DFT results

Pd [Fm-3m] (+0.8% biaxial strain in the (110) plane) was studied in PBEsol, where its mean density of states in a window of roughly ±0.2 eV centred on EF equals 2.232 states/eV per atom, its average electron speed at the Fermi level equals 2.960 10⁵ m/s, its direction-averaged ωp equals 7.426 eV, its (ρλ)_avg over directions equals 4.088 10⁻¹⁶ Ω m², its energy difference ΔE with respect to the unstrained lattice equals 1.579 meV/atom and its mean in-plane stress σ∥ (positive = tensile) equals 2.185 GPa. In the lab, unstrained Pd (Fm-3m) shows a plasma energy of 5.67 eV (from infrared Drude fit, optical).

YPd₂Ge₂ [I4/mmm, no. 139] (+1% uniaxial strain parallel to [100]) was studied in PBEsol, where its lowest optical phonon frequency at Γ (imaginary shown as negative) equals 73.53 cm-1.

Within PBEsol, wurtzite AlN [P63mc] (-0.75% biaxial strain in the (11-20) plane) is found to have a lowest optical phonon frequency at Γ (imaginary shown as negative) of 235.1 cm-1, a Tr(κL)/3 at 300 K of 326.0 W/(m·K), a κL (⊥ c, 300 K) of 335.5 W/(m·K), a lattice thermal conductivity parallel to c (300 K) of 307.0 W/(m·K) and a mean phonon thermal conductivity κph at 300 K, excluding phonon-isotope scattering of 326.4 W/(m·K). In the lab, unstrained AlN (P63mc) shows a thermal conductivity of 260 W/(m K) (ceramic, >99.8% purity) and a thermal conductivity of 180 W/(m K) (substrate ceramic). In the lab, unstrained AlN (hexagonal, P63mc) shows a thermal conductivity of 285 W/(m K).

Within r2SCAN, ordered ZnSe₀.₁₂₅Te₀.₈₇₅ [P3m1, no. 156] is found to have a reciprocal of the direction-averaged inverse hole effective mass of 0.289 m0.

Mg4AlSn [P4/mmm] was studied in PET-MAD-S 1.6 (machine-learned potential), where its V/N equals 25 A^3/atom.

Within PBEsol, Mg₂SiO₄ [Fd3̄m, no. 227] (+2% (110) biaxial strain) is found to have a V/N of 10 A^3/atom. Experiment gives unstrained Mg2SiO4 (Fd-3m) a volume of 9.36 Å³/atom (diffraction).

LaIn₂HgSi [I4mm, no. 107] was studied in BLYP (remark: doubtful: it relaxed to a cell whose proportions differ from the given one's by over 8%), where its formation enthalpy equals -0.3 eV/atom.

GaAl3P3As [Pm] was studied in evGW0@r2SCAN, where its theoretical band gap Eg equals 2.4 eV.

Al₂In₂N₂PAs [Pmm2, no. 25] (+2% (100) biaxial strain) was studied in LDA, where its mean density of states in a window of roughly ±0.2 eV centred on EF equals 0.154 states/eV per atom, its energy difference ΔE with respect to the unstrained lattice equals 6.144 meV/atom and its mean in-plane stress σ∥ (positive = tensile) equals 2.951 GPa.

Within HSE06+D3, Xe [Pm3̄n, no. 223] is found to have a theoretical band gap Eg of 7.2 eV. Experiment gives Xe (Fm-3m) a band gap of 9.33 eV (limit of the j=3/2 exciton series).

NbFeP [F4̄3m, no. 216] was studied in LDA, where its formation enthalpy equals -0.9 eV/atom.

Within WC, TiNi2 [Fd-3m] is found to have a mean density of states in a window of roughly ±0.2 eV centred on EF of 1.320 states/eV per atom.